{"compound": "Rb4Pd3Ni3S8", "space_group": "C2", "system": "-1% biaxial strain in the (001) plane", "method": "r2SCAN+rVV10", "remark": "doubtful", "hole mass (harmonic mean over directions) [m_e]": 2.578}
{"compound": "AlMo3Nb3Pt", "space_group": "R3", "method": "RPBE+SOC", "density of states within about 0.2 eV of the Fermi level [states/eV per atom]": 1.188}
{"compound": "AgNb", "space_group": "P4/mmm", "system": "biaxially strained by +3% in the (001) plane, cell otherwise fixed", "method": "PBEsol", "density of states within about 0.2 eV of the Fermi level [states/eV per atom]": 1.041, "mean Fermi velocity [10⁵ m/s]": 5.015, "energy relative to the unstrained cell [meV/atom]": 30.77, "mean in-plane stress, positive in tension [GPa]": 9.217}
{"compound": "ordered CoW0.5Mo0.5O4", "space_group": "P2", "method": "PBE", "formation energy [eV per atom]": -1.63}
{"compound": "ordered In0.5Al0.5N", "space_group": "P3m1", "method": "PBEsol", "remark": "without LO-TO splitting", "highest zone-center phonon frequency [cm⁻¹]": 707}
{"compound": "HoOs2Pb2", "space_group": "I4/mmm", "method": "PBE", "density of states within about 0.2 eV of the Fermi level [states/eV per atom]": 4.363, "spin polarisation near the Fermi level [%]": -80.49, "largest spin moment on one atom [μB]": 3.462}
{"compound": "rock-salt zinc(II) sulfide", "space_group": "Fm-3m", "method": "LDA", "volume [Å³ per atom]": 15.3, "observed": "ZnS (10-layer polytype, P63mc): volume = 19.76 Å³/atom (diffraction)"}
{"compound": "MoS4Zr", "space_group": "Cm", "method": "PET-MAD-S 1.6 (machine-learned potential)", "remark": "doubtful: it includes the strain energy of another functional's geometry", "formation energy [eV per atom]": -1.23}
{"compound": "hcp iridium", "system": "(11-20) in-plane biaxial strain of -1.5%", "method": "PBE", "volume [Å³ per atom]": 14.3, "observed": "unstrained Ir (Fm-3m): volume = 14.15 Å³/atom (diffraction)"}
{"compound": "1T-HfSe2", "space_group": "P-3m1", "method": "PBE+D3(BJ)", "volume [Å³ per atom]": 24.2}
{"compound": "Mn6RuPd", "space_group": "P-6m2", "system": "+1.5% biaxial strain in the (0001) plane", "method": "SCAN", "density of states within about 0.2 eV of the Fermi level [states/eV per atom]": 1.115}
{"compound": "La2Ag2Ti3O10", "space_group": "I4/mmm", "method": "rVV10", "remark": "doubtful: it includes the strain energy of another functional's geometry", "formation energy [eV per atom]": -2.83}
{"compound": "AlN (aluminium nitride)", "space_group": "P6_3/mmc", "system": "initial structure: NiAs type", "method": "r2SCAN", "density [g/cm³]": 4.024, "mean distance to the nearest neighbour [Å]": 2.038, "lattice constant a [Å]": 2.838, "lattice constant c [Å]": 4.849, "shortest distance from Al to another atom [Å]": 2.038, "observed": "AlN (P63mc): density = 3.23 g/cm³ (298 K)"}
{"compound": "N2OZr2", "space_group": "P1", "system": "under uniaxial strain of -1.5% in the [001] direction", "method": "PBE", "longest distance from Zr to its first shell of neighbours [Å]": 2.519, "mean transverse strain [%]": 0.365}
{"compound": "Cs2F2GaH4Li", "space_group": "C2/m", "system": "+2% strain along [001], no Poisson relaxation", "method": "PET-MAD-S 1.6 (machine-learned potential)", "energy relative to the unstrained cell [meV/atom]": 0.995, "uniaxial stress, positive in tension [GPa]": 0.931}
{"compound": "GeBiSbTe4", "system": "sheet, -1% biaxial strain in its plane", "method": "WC", "energy relative to the unstrained cell [meV/atom]": 1.752, "mean in-plane stress, positive in tension [N/m]": -1.157}